DFT results

Calculations on orthorhombic tridymite (SiO2) in C2221 (+0.8% biaxial strain in the (010) plane) with HSE06 hybrid DFT yield a volume of 15.8 Å³/atom. As measured, unstrained SiO2 (C2221) has a volume of 15.08 Å³/atom (diffraction).
With DFT (PBEsol), we obtain for cubic Hf3SbN in Pm-3m, cubic a volume of 17.3 Å³/atom.
Calculations on ZnCdTe2 in P-4m2 with bond-order (force field) yield a volume of 30.6 Å³/atom.
With r2SCAN meta-GGA, we obtain for orthorhombic Sn5Pb3Si2 in Imm2, orthorhombic (-3% biaxial strain in the (010) plane) a volume of 32.6 Å³/atom.
With DFT (PBEsol), we obtain for orthorhombic MgHg2Zn3Te6 in Pmm2, orthorhombic (at 2 GPa) a volume of 29.6 Å³/atom.
With PET-OMAD-S (machine-learned potential), we obtain for tetragonal Cu2InGaS4 in I-42m, tetragonal (at 4.5 GPa) a volume of 18.5 Å³/atom.
With r2SCAN meta-GGA, we obtain for trigonal SnCd3STe3 in P3m1, trigonal (+1.6% biaxial strain in the (11-20) plane) a volume of 34.5 Å³/atom.
Calculations on tetragonal Pt8Zr in I4/mmm, tetragonal with DFT (PBEsol) yield a volume of 15.4 Å³/atom.